Calculated properties

Crystal, Symmetry, System, observed, Theory, Remark, Result
SnBiSbTe₄, -, 2D sheet, -, r2SCAN, doubtful, ionization energy 5.18 eV
Ta₄Co₇Ag, "C2/m, #12", -, -, LDA, -, density of states within about 0.4 eV of the Fermi level 1.334 states/eV per atom
TiSi₂O₆, "C2, #5", -, -, LDA+U, -, hole mass (harmonic mean over directions) 2.703 m_e
3C-SiC, F-43m, -, hole mass 0.45 m_e (3C), LDA (VWN), -, hole mass (harmonic mean over directions) 0.500 m_e
CsCl-type rubidium bromide, -, in the CsBr lattice, "unstrained RbBr (rocksalt, Fm-3m): band gap 7.4 eV", HSE06, -, calculated smallest direct gap 5.019 eV
SiSSe, -, "sheet, on the lattice of GeSSe", -, PBE, doubtful, electron affinity 5.55 eV
ordered MoS₁.₅Te₀.₅, "Pmn2₁, #31", -, -, PBE+D3(BJ), -, bulk modulus 57 GPa
HfTiO4, P-4m2, -, -, B3LYP, -, calculated smallest direct gap 4.182 eV
TiPtAl₂, "Pmc2₁, #26", -, -, PET-OMat-S (machine-learned potential), -, volume 15.6 Å³/atom
GeTiO₄, "P4̄m2, #115", -, -, B3LYP, -, calculated smallest direct gap 4.032 eV
copper(II) sulfide, "P4₂/mmc, #131", -, -, PBEsol, -, elastic constant C44 -5.08 GPa
LuNi₅, "P6/mmm, #191", +1% [11̄00] uniaxial strain, -, PBE, -, mean transverse strain -0.273 %
InGa₂AlO₆, "Cm, #8", -, -, PBEsol, doubtful, hole mass (harmonic mean over directions) 3.823 m_e
ordered Ge₀.₁Si₀.₉, "R3m, #160", biaxially strained by -1.5% in the (0001) plane, -, Tersoff (force field), -, "energy relative to the unstrained cell 6.137 meV/atom; mean in-plane stress, positive in tension -3.285 GPa"
BaSrHf2O6, Fm-3m, -, -, PBE, -, volume 14.5 Å³/atom
Ca₃AsSb, "Pmm2, #25", biaxially strained by +1% in the (001) plane, -, B3LYP, -, calculated smallest direct gap 1.796 eV
Y₃TlZnP₄, "P4̄3m, #215", -, -, PBE, -, bulk modulus 40 GPa
ordered MoSe₀.₅Te₁.₅, "P3m1, #156", -1% [0001] uniaxial strain, -, rev-vdW-DF2, -, "energy relative to the unstrained cell 0.449 meV/atom; uniaxial stress, positive in tension -0.510 GPa"
Cs₂Sn₂Cl₃Br₃, "P4mm, #99", +1.6% biaxial (110) strain at constant perpendicular cell length, "unstrained CsSnCl1.5Br1.5 (alloy, Pm-3m): band gap 2.26 eV (diffuse reflectance)", PBEsol, -, calculated smallest direct gap 0.900 eV
zirconium pentatelluride, -, "2D sheet, strained +1.6% along both in-plane axes", -, r2SCAN, -, work function 4.58 eV
PbLaSn₂O₆, "R32, #155", -, -, PBE, -, lattice constant a 5.955 Å; lattice constant c 14.40 Å; density 7.657 g/cm³; mean distance to the nearest neighbour 2.217 Å
Rb₂InGaSe₄, "I4̄2m, #121", -, -, MACE-MPA-0 (machine-learned potential), -, volume 31.7 Å³/atom
Cr₂SbTe, "P6̄m2, #187", -, -, PBEsol, -, formation energy 0.10 eV/atom
TiNbMoSi₆, "P2, #3", biaxially strained by +2.4% in the (001) plane, -, PBE, -, density of states within about 0.2 eV of the Fermi level 0.337 states/eV per atom